We ran DFT-PBE on Sn₂GeSi₅ [Pmm2] and found that its average volume per atom is 24 A^3/atom.

When Cd₅Hg₃S₇Se [R3m] is calculated with Stillinger-Weber (force field), the B_0 is 62 GPa.

When Li₅BiO [F4̄3m] (at 2 GPa) is calculated with DFT-PBEsol, the computed electronic band gap is 0.4 eV.

In experiments on CsGeI3 (R3m), the band gap is 1.6 eV. We ran HSEsol on rhombohedral perovskite cesium germanium iodide and found that its computed smallest direct gap is 0.652 eV.

When Ag₂In₂Si [Cm] is calculated with AM05 (remark: doubtful: it includes the strain energy of another functional's geometry), the E_f is 0.2 eV per atom.

When MgZn₅O₆ [Cm] is calculated with rigid-ion Morse (force field), the minimum optical phonon frequency ω_min at the Γ point (imaginary modes negative) is 96.87 cm⁻¹.

We ran DFT-PBE on La₂FeAlO₆ [R3̄] (remark: doubtful) and found that its largest single-site spin moment (m_max) is 2.210 μB.

When chalcopyrite silver aluminum selenide [I4̄2d] (+3% biaxial strain in the (110) plane, other dimensions held) is calculated with PBE+D3(BJ) (remark: without LO-TO splitting), the highest-frequency Γ mode without LO–TO splitting is 340 cm⁻¹.

When B₅P₃As₂ [R3m] is calculated with DFT (LDA) (remark: doubtful: it includes the strain energy of another functional's geometry), the E_f is -0.3 eV per atom.

When Li₃BiS₃ [R3c] is calculated with HSE03, the computed electronic band gap is 3.2 eV.

We ran LAK on IrAl₃ [R3̄m] and found that its N(E) within ~0.2 eV of E_F is 0.361 states/eV per atom and its mean carrier speed at the Fermi energy is 6.859 10⁵ m/s.

When AuBiO₂ [P4mm] is calculated with PBE+D3(BJ) (remark: doubtful), the N(E) within ~0.2 eV of E_F is 0.152 states/eV per atom.

We ran DFT-PBEsol on L12 FePd₃ [Pm3̄m] and found that its average volume per atom is 14 A^3/atom.

When defect chalcopyrite HgAl₂Se₄ [I4̄] (at 2 GPa) is calculated with DFT-PBEsol, the orientationally averaged effective hole mass (harmonic average) is 0.305 m0.

We ran revPBE on rock-salt hafnium nitride [Fm3̄m] and found that its N(E) within ~0.4 eV of E_F is 0.287 states/eV per atom.

We ran DFT-PBE on an isolated sheet of Sc₄SiOCl₄ (remark: doubtful) and found that its workfunction is 4.3 eV.

We ran PW91 on Ga₂PSb [R3m] and found that its N(E) within ~0.2 eV of E_F is 0.049 states/eV per atom.

When SnPtTe₄ [P2/m] (-2% uniaxial strain along [010]) is calculated with PBE+D3(BJ), the a is 5.430 Å, the b-axis length is 4.056 Å, the c-axis length is 7.298 Å, the density is 8.517 g/cm³, the average nearest-neighbour interatomic distance is 2.769 Å and the d_min(Sn–first shell) is 2.960 Å.

We ran DFT-PBEsol on Li2PbTa2O7 [I4/mmm] and found that its average electron effective mass is 0.44 m0.

When Sc₆MgCdC₂ [Fm3̄m] (+3% biaxial strain in the (001) plane) is calculated with MACE-MPA-0 (machine-learned potential), the E_strain is 16.09 meV atom⁻¹ and the mean biaxial stress (tension positive) is 4.254 GPa.

When NiAl (Pm-3m) is measured, the volume is 11.96 Å³/atom (diffraction). We ran PET-MAD-S 1.6 (machine-learned potential) on nickel monoaluminide [Pnma] and found that its average volume per atom is 12 A^3/atom.

In experiments on unstrained TiO2 (rutile, P42/mnm), the electronic permittivity is 7 (single crystal, direction not clearly stated), the refractive index is 2.903 (at 589 nm, higher of two principal indices) and the size of the birefringence is 0.287 (visible). We ran DFT (r2SCAN) on rutile (titanium dioxide) (-1% biaxial strain in the (001) plane) and found that its minimum optical phonon frequency ω_min at the Γ point (imaginary modes negative) is 84.09 cm⁻¹, its mean clamped-ion dielectric constant is 7.036, its orientationally averaged refractive index in the long-wavelength limit is 2.653 and its extraordinary minus ordinary refractive index is 0.201.

When TiCl4 [P2/c] (on the lattice of ZrCl4) is calculated with PBE+D3(BJ) (remark: without LO-TO splitting), the highest-frequency Γ mode without LO–TO splitting is 437 cm⁻¹.

Experimentally, LiTaO3 (R3c) has a smallest direct gap of 4.9 eV (298 K). When LiTaO3 [Cmcm] is calculated with DFT-PBEsol, the computed smallest direct gap is 3.870 eV.